Simulation summary

* Fe3Co10Pt in P3m1, no. 156, -2% (0001) biaxial strain: DFT-PBEsol lattice constant a 2.458 Å, lattice constant c 28.66 Å, density 10.54 g/cm³, mean distance to the nearest neighbour 2.439 Å, shortest distance from Co to its first shell of neighbours 2.411 Å, longest distance from Co to its first shell of neighbours 2.674 Å
* AgCdVO4 in Pnma, no. 62, uniaxial strain ε = -3.6% along [001]: DFT-PBE lattice constant a 10.16 Å, lattice constant b 7.146 Å, lattice constant c 5.325 Å, density 5.756 g/cm³, mean distance to the nearest neighbour 1.894 Å, shortest distance from O to its first shell of neighbours 1.707 Å; vs experiment: AgCdVO4 (Pnma): a = 9.786, b = 6.994, c = 5.439 Å (diffraction, on the paper's own axes)
* InB5N6 in P-62m, no. 189, 2 GPa: r²SCAN+D3(BJ) lattice constant a 4.625 Å, lattice constant c 6.359 Å, density 3.564 g/cm³, mean distance to the nearest neighbour 1.510 Å, shortest distance from B to its first shell of neighbours 1.389 Å, longest distance from B to its first shell of neighbours 1.543 Å
* Ba2Co6P5 in I4/mmm: DFT-PBE lattice constant a 3.708 Å, lattice constant c 30.67 Å
* SrAl2TaO6 in P4/mmm, at 2 GPa: DFT-PBEsol lattice constant a 3.670 Å, lattice constant c 7.238 Å, density 7.128 g/cm³, mean distance to the nearest neighbour 1.956 Å, mean distance from the Ta site to its 12 nearest neighbours 2.465 Å
* Ge5SiN8 in Pm, -1% uniaxial strain along [010]: DFT-PBEsol lattice constant a 7.991 Å, lattice constant b 3.024 Å, lattice constant c 8.005 Å, density 4.984 g/cm³, mean distance to the nearest neighbour 1.803 Å, shortest distance from N to its first shell of neighbours 1.739 Å
* CeRuPO in P4/nmm, no. 129, 15 GPa: DFT-PBEsol lattice constant a 3.902 Å, lattice constant c 7.440 Å, density 8.447 g/cm³, mean distance to the nearest neighbour 2.278 Å, shortest distance from P to its first shell of neighbours 2.285 Å, longest distance from P to its first shell of neighbours 2.285 Å; vs experiment: CeRuPO (tetragonal ZrCuSiAs type, P4/nmm) at ambient pressure: a = 4.028, c = 8.256 Å (powder X-ray diffraction)
* Sn3Ge3N8 in Pm, -1% biaxial strain in the (001) plane: DFT-PBEsol lattice constant a 8.186 Å, lattice constant b 3.210 Å, lattice constant c 8.478 Å, density 5.800 g/cm³, mean distance to the nearest neighbour 1.892 Å, shortest distance from Ge to its first shell of neighbours 1.825 Å
* W2MoSi6 in Fmmm: DFT-PBE lattice constant a 4.560 Å, lattice constant b 7.870 Å, lattice constant c 13.69 Å, density 8.546 g/cm³, mean distance to the nearest neighbour 2.609 Å, shortest distance from Si to its first shell of neighbours 2.600 Å
* lead metavanadate in Pnma, no. 62: DFT-PBEsol lattice constant a 9.771 Å, lattice constant b 3.620 Å, lattice constant c 12.69 Å, density 5.994 g/cm³, mean distance to the nearest neighbour 1.806 Å, shortest distance from O to its first shell of neighbours 1.615 Å; vs experiment: a = 9.771, b = 3.684, c = 12.713 Å (on the paper's own axes), density = 5.88 g/cm³
* PbSnSeTe in R3m, no. 160: DFT-PBE lattice constant a 4.463 Å, lattice constant c 21.91 Å, density 7.016 g/cm³, mean distance to the nearest neighbour 3.104 Å
* silicon tetrabromide in P21/c, no. 14, +0.5% (100) biaxial strain: r²SCAN+D3(BJ) lattice constant a 10.04 Å, lattice constant b 6.710 Å, lattice constant c 10.22 Å, density 3.432 g/cm³, mean distance to the nearest neighbour 2.194 Å, shortest distance from Si to its first shell of neighbours 2.193 Å; vs experiment: SiBr4 (P21/c): a = 10.285, b = 6.763, c = 10.377 Å (single crystal, 271 K, single-crystal X-ray diffraction, on the paper's own axes); unstrained SiBr4 (phase not stated): density = 3.292 g/cm³ (194 K, solid)
* Tl8C4Te2SeS in R3m, no. 160, +2% (11-20) biaxial strain: DFT-PBEsol lattice constant a 4.067 Å, lattice constant c 87.30 Å, density 8.307 g/cm³, mean distance to the nearest neighbour 2.412 Å, shortest distance from S to its first shell of neighbours 2.650 Å, longest distance from S to its first shell of neighbours 2.886 Å
* TiNb2N3 in I4/mmm, no. 139: DFT-PBEsol lattice constant a 3.063 Å, lattice constant c 12.96 Å, density 7.534 g/cm³, mean distance to the nearest neighbour 2.131 Å
* wurtzite zinc telluride: DFT-PBEsol lattice constant a 4.282 Å, lattice constant c 7.050 Å, density 5.724 g/cm³, mean distance to the nearest neighbour 2.628 Å; vs experiment: a = 4.31, c = 7.09 Å (hexagonal high-temperature form, high-temperature form, above 430 C); ZnTe (F-43m): density = 5.51 g/cm³ (300 K)
* Sn3SeTe2 in P-3m1, no. 164: DFT-PBEsol lattice constant a 4.371 Å, lattice constant c 10.67 Å, density 6.495 g/cm³, mean distance to the nearest neighbour 3.064 Å
* MoWRu4Co2 in P-6m2, no. 187, +2% (0001) biaxial strain: DFT-PBE lattice constant a 2.788 Å, lattice constant c 16.77 Å, density 11.80 g/cm³, mean distance to the nearest neighbour 2.608 Å, shortest distance from Co to its first shell of neighbours 2.573 Å, longest distance from Co to its first shell of neighbours 2.788 Å
* SrMg2P2 in P-3m1, no. 164: DFT-PBE lattice constant a 4.312 Å, lattice constant c 7.268 Å, density 2.811 g/cm³, mean distance to the nearest neighbour 2.715 Å
* Pb3Se2Te in C2/m, C2/m order: DFT-PBE lattice constant a 7.745 Å, lattice constant b 13.43 Å, lattice constant c 7.747 Å, density 7.937 g/cm³, mean distance to the nearest neighbour 3.120 Å, β of the conventional cell 109.5 °
* Sr3ReH7 in P63/mmc: DFT-PBEsol lattice constant a 5.436 Å, lattice constant c 12.90 Å, density 4.588 g/cm³, mean distance to the nearest neighbour 2.034 Å
* BaFeCu9As4 in C2/m, no. 12: DFT-PBE lattice constant a 23.83 Å, lattice constant b 4.013 Å, lattice constant c 9.976 Å, β of the conventional cell 94.10 °
* RuAgCu in Imm2, no. 44, 3 GPa: DFT-PBEsol lattice constant a 2.578 Å, lattice constant b 3.788 Å, lattice constant c 8.428 Å, density 11.00 g/cm³, mean distance to the nearest neighbour 2.578 Å, mean distance from the Ru site to its 12 nearest neighbours 2.688 Å
* Eu3Al2As4 in C2/c, no. 15: PBE+U lattice constant a 13.52 Å, lattice constant b 10.47 Å, lattice constant c 6.817 Å, β of the conventional cell 90.10 °
* EuTiO2S in P4/mmm, no. 123: DFT-PBEsol lattice constant a 3.913 Å, lattice constant c 4.784 Å, density 5.982 g/cm³, mean distance to the nearest neighbour 2.206 Å